Simulation summary

Formula & Symmetry & Case & Functional & Remark & Result & experiment \\
\hline
(10$\bar{1}$0) delafossite CuLaO$_{2}$ surface & - & 6.7 Å film & HSE06 & - & EA 3.80 eV & - \\
Ru$_{2}$Si & No. 62 & - & PET-OMAD-S (machine-learned potential) & - & formation energy from the elements -0.43 eV atom⁻¹ & - \\
Ir$_{2}$P & No. 225 & - & PBE & - & volume per atom 14.6 Å^3/atom & volume 14.19 Å³/atom (diffraction) \\
ordered In$_{0.5}$Ga$_{0.5}$Se & No. 8 & - & PBE+D3 & doubtful: it includes the strain energy of another functional's geometry & formation energy from the elements -0.58 eV atom⁻¹ & - \\
(110) gamma-CuBr surface & - & 8.1 Å film & HSE06 & - & ionization potential 6.23 eV & - \\
(110) PbSnS$_{2}$ surface & No. 123 & 8.7 Å film & PBE & - & ionization potential 3.73 eV & - \\
Ni$_{3}$PdSi$_{4}$ & No. 11 & - & PBE & - & lattice parameter a 7.804 Å; cell length b 3.401 Å; c 7.845 Å & - \\
FeKSe$_{2}$ & No. 15 & - & r²SCANh & - & calculated maximum bandgap in the neighbourhood of the Fermi energy 1.955 eV; calculated E$_{gap}$ (HOMO-LUMO) 1.955 eV; largest on-site spin moment 3.530 Bohr magnetons & ordered moment 3 μB (powder, for Fe, neutron diffraction) \\